1. CaLa2PdAu5In3 (I-4m2): r2SCAN meta-GGA net spin moment 0.00 μB per atom
2. Li4MgN20Zr15 (P4/m): r²SCAN, from the optical spectrum Drude plasma frequency 4.75 eV
3. Si2V (Ccce): r2SCAN meta-GGA bulk modulus K 189 GPa [experiment: Si2V (P6222): bulk modulus = 167.2 GPa (single crystal, Hill average of measured single-crystal elastic constants)]
4. B4PrRu4 (P4_2/n), gap: HSE06: Meep, on r²SCAN mask's best-focus shift between two pitches 6.3 nm, dense L/S contrast of the mask 95.2 %
5. NiO2 (C2/m): r²SCAN+U+rVV10 smallest vertical gap to the next band up among states near the conduction band edge 0.07 eV, electron effective mass in the lightest direction 0.95 m₀, m*e along the heaviest axis 1.57 m₀, energy separation between the CBM and the opposite-spin conduction band edge 0.00 eV, interband spacing to the next-higher band at the electron band edge 0.31 eV, minimum energy spacing between the highest and second-highest valence bands near the band edge 0.39 eV
6. SrThTa2O8 (C2): HSE06 hybrid DFT theoretical minimum direct band gap 5.94 eV
7. RuIn3 (P42/mnm), temperature: 300: Boltzmann equation in PET-MAD, on a structure that the potential relaxed and DFT didn't mean lattice thermal conductivity κL at 300 K (BTE, machine learning potential) 4.04 W/mK, lattice thermal conductivity along the most conductive direction at 300 K from the Boltzmann transport equation with a machine-learned potential 4.23 W/mK, lattice thermal conductivity along the least conductive direction at 300 K (BTE, machine-learned potential) 3.65 W/mK, anisotropy factor κ_lat(max)/κ_lat(min) at T = 300 K from the BTE with MLIP force constants 1.16, average lattice thermal conductivity without isotope scattering at 300 K from the Boltzmann transport equation with a machine-learned interatomic potential 4.05 W/mK, mode-averaged relative phonon linewidth ⟨Γ/ω⟩ (MLFF + BTE, 300 K) 1.10 % [experiment: thermal conductivity = 5.5 W/(m K) (300 K, less the electrons' part, lattice part)]
8. CaKO8ReW (P2/c): r2SCAN meta-GGA formation enthalpy -2.44 eV per atom
9. ScTe4 (P4/mcc): Eliashberg theory (on r²SCAN's linear response, with PBEsol's spin-orbit correction) λ⟨ω²⟩ (r2SCAN, with any SOC correction) 104 meV², logarithmic average phonon frequency ω_log in r2SCAN, including any spin-orbit correction 9.7 meV
10. ordered Hg0.5Cd0.5Te (P2_13): r2SCAN meta-GGA net spin moment 0.00 μB per atom
11. (010)-oriented As2O2S surface (P2_1/c): r²SCAN+rVV10 surface energy 0.17 J m-2
12. BiCrO3 (R3c), gap: G0W0, wavelength: 193, thickness: 500: r²SCAN+U with independent particles and G0W0's gap, where absorption reaches 1 per μm (remark: by direct transitions alone, 0.16 eV above the indirect gap) threshold energy hν for an absorption coefficient of 1 per micron 3.01 eV
13. (11-22)-oriented Al5Ti surface (P6_322): r2SCAN meta-GGA surface energy 1.27 J m-2
14. Nb5Sn2Ti (P-4m2): r2SCAN meta-GGA theoretical band gap Eg 0.00 eV
15. calcite-type AlBO3 (R-3c), temperature: 300: r2SCAN meta-GGA lattice thermal conductivity along the most conductive direction at 300 K (BTE, r2SCAN) 45.21 W/mK, isotropic average of the lattice thermal conductivity tensor at 300 K without isotopic disorder (phonon Boltzmann equation, r2SCAN meta-GGA) 44.96 W/mK, fractional four-phonon contribution to the inverse lifetime of heat-carrying phonons at 300 K from Boltzmann transport theory at the r2SCAN level 3.0 %, thermal-conductivity-weighted median phonon mean free path at 300 K from r2SCAN BTE calculations 36.4 nm, r2SCAN phonon thermal conductivity in the a direction at 300 K from Boltzmann transport theory 45.21 W/mK, r2SCAN lattice thermal conductivity κL in the b direction at 300 K from the phonon Boltzmann equation 45.21 W/mK
16. AlLaMgS4 (Imma): time-dependent r²SCAN main peak position of the TDDFT energy-loss function 18.1 eV